Calculations on ordered Zr₀.₅Ti₀.₅O₂ [I4₁/amd] with BLYP yield an average volume per atom of 12.9 Å3/atom.
Calculations on SrCaHf2O6 [I-42m] (-3.6% biaxial strain in the (001) plane, other dimensions held) with PBEsol yield an effective mass of electrons of 0.96 m_0.
Calculations on Ga2AlP3 [I-4m2] with HSE06@PBE yield a calculated VBM–CBM gap of 2.26 eV.
With PBE, we obtain for Al5P2As2Sb [I-4m2] a calculated VBM–CBM gap of 1.05 eV.
Experimentally, Be (P63/mmc) has a volume of 8.11 Å³/atom (diffraction). With PBE, we obtain for Be (beryllium) [P6₃/mmc] an average volume per atom of 7.8 Å3/atom.
Calculations on Al₂As₃In₄Sb₃ [Amm2] (at p = 3 GPa) with PET-OMAD-S (machine-learned potential) yield an average volume per atom of 22.7 Å3/atom.
Calculations on Ge₂NiPd [Pmn2₁] (under biaxial strain of -1.6% in the (010) plane) with PBE yield a maximum distance from Ge to its first-shell neighbors of 2.931 Å and a strain perpendicular to the (010) plane of 2.129 %.
With r²SCAN, we obtain for LuTaO₄ (lutetium tantalate) [I4̄m2] (remark: doubtful: it includes the strain energy of another functional's geometry) a ΔEf of -3.56 eV atom⁻¹.
With PBEsol, we obtain for B2 CoGa an electronic DOS in a window of about ±0.2 eV centered on the Fermi energy of 0.630 states/eV per atom, a Fermi velocity averaged over the Fermi surface of 2.510 10⁵ m/s, a ħω_p (directional average) of 4.103 eV and a product of resistivity and electron mean free path, averaged over directions of 14.16 10⁻¹⁶ Ω m².
With r²SCAN, we obtain for TiYZr₂ [P3m1] (under biaxial strain of -1% in the (0001) plane) an electronic DOS in a window of about ±0.4 eV centered on the Fermi energy of 1.142 states/eV per atom.
Experimentally, unstrained NiB (Cmcm) has a band gap of 0 eV (metallic, no gap). Calculations on NiB (nickel monoboride) [P6₃/mmc] (with the lattice vectors of RhB) with LDA yield a calculated VBM–CBM gap of 0.00 eV.
With GFN1-xTB (tight binding), we obtain for HfN₇Ti₆ [I4/mmm] (under biaxial strain of -1% in the (001) plane) a total energy per atom referenced to zero strain of 2.232 meV atom⁻¹ and a half-trace of the in-plane stress tensor (compression negative) of -4.611 GPa.
With PBE, we obtain for HfO₄V [Cmmm] an a-axis length of 6.574 Å, a b-axis lattice constant of 6.659 Å, a lattice constant c of 3.121 Å, a calculated density of 7.134 g/cm³, an average nearest-neighbor distance ⟨dNN⟩ of 1.971 Å and a shortest Hf nearest-neighbour distance of 2.071 Å.
Calculations on CoCs₂F₆Na [R3̄m] with r²SCAN+rVV10 yield a maximum atom-resolved spin moment of 3.116 μB.
With r²SCAN, we obtain for TiMo3CN3 [P3m1] (+1.12% shear strain between [1-100] and [0001]) an electronic DOS in a window of about ±0.2 eV centered on the Fermi energy of 0.309 states/eV per atom, a total energy per atom referenced to zero strain of 0.923 meV atom⁻¹ and a σ_shear of 2.624 GPa.
With PBE, we obtain for CoHfO₃ [R3c] a calculated density of 8.212 g/cm³, an average nearest-neighbor distance ⟨dNN⟩ of 2.041 Å, an a-axis length of 5.263 Å, a lattice constant c of 14.44 Å and a mean Co-site bond distance (CN = 3) of 2.038 Å.